Q: What does r2SCAN+D3(BJ) give for a sheet of InGa5Te3Se3 [Cm] (2 layers) (remark: doubtful)?
A: The EA is 3.56 eV.

Task: estimate the DFT (PBEsol) result for the (100) surface plane of Mg2CdZn2Se5 [Imm2] (4.1 Å film).
Answer: EA 3.46 eV

Q: What does DFT (r2SCAN) give for ReGaSi [P4/nmm]?
A: The a-axis lattice constant is 3.189 Å, the unit cell dimension c is 8.025 Å, the theoretical density is 11.56 g/cm³, the average distance from each atom to its closest neighbor is 2.566 Å and the shortest interatomic contact is 2.528 Å.
As measured, ReGaSi (P4/nmm) has a = 3.194, c = 8.054 Å (primitive tetragonal, ordered MoSi2-related, single crystal, 300 K, single-crystal X-ray diffraction).

Task: estimate the DFT (LDA) result for the (11-20) surface plane of Sr2CN2F2 [P-3m1] (8.0 Å film).
Answer: VBM depth below vacuum 4.41 eV